Ca2MoCl6 (space group Pmma)
functional: r2SCAN+U+rVV10
computed electronic band gap: 2.99 eV

tetragonal KNa2BN2 (space group I4/mmm)
functional: r2SCANh
computed electronic band gap: 3.13 eV

hambergite (Be2(BO3)(OH))
functional: r2SCAN+rVV10
atomic volume: 8.1 Å³ per atom
measured: volume = 8.26 Å³/atom (diffraction)

Ca3Fe2Si3O12 (space group Ia-3d)
functional: r2SCAN+U
atomic volume: 11.0 Å³ per atom
measured: volume = 10.97 Å³/atom (293 K, diffraction)

orthorhombic KMoF4 (space group Cmcm)
functional: GGA-PBE
largest atom-resolved magnetic moment: 1.61 μ_B
μ_0M_s: 0.00 T
magnetic energy difference ΔE = E_other − EFM (lowest-energy other order): -86 meV per magnetic atom

orthorhombic Cs2LiRuO4 (space group Cmc21)
functional: r²SCAN
heat of formation: -1.53 eV/atom

orthorhombic Cu3BrCl2 (space group Imm2), spin-restricted
functional: r2SCAN+rVV10
heat of formation: -0.48 eV/atom

orthorhombic Rb2PbBi2 (space group Ibam)
functional: GGA-PBE
heat of formation: -0.20 eV/atom

NbFe6Al6 (space group Immm)
functional: r²SCAN
atomic volume: 13.4 Å³ per atom

orthorhombic YPaPt2 (space group Pmma)
functional: r²SCAN
total magnetic moment per atom: 0.00 μB/atom

cubic GdZn (space group Pm-3m)
functional: r²SCAN
atomic volume: 23.0 Å³ per atom
measured: volume = 23.68 Å³/atom (diffraction)

orthorhombic KBeF3 (space group Pnma)
functional: r2SCAN+rVV10
theoretical density: 2.51 g/cm3
ΔE vs. competing phases: 4 meV atom⁻¹
atomization energy per atom: 4.90 eV/atom

B-type Nd2O3 (space group C2/m)
functional: r²SCAN
remark: 4f moments left out
total magnetic moment per atom: 0.00 μB/atom

cubic YbAg (space group Pm-3m)
functional: r²SCAN
theoretical density: 9.86 g/cm3
ΔE vs. competing phases: -34 meV atom⁻¹
atomization energy per atom: 2.79 eV/atom
N(EF): 1.02 per eV per atom
measured: density = 9.36 g/cm³ (high-temperature form, CsCl type, X-ray density, X-ray diffraction)

cubic P2S3 (space group I213), spin-restricted
functional: r²SCAN
computed electronic band gap: 2.39 eV

cubic Ca3GdSb3 (space group P213)
functional: r²SCAN
largest atom-resolved magnetic moment: 7.08 μ_B
μ_0M_s: 0.00 T
magnetic energy difference ΔE = E_other − EFM (lowest-energy other order): -2 meV per magnetic atom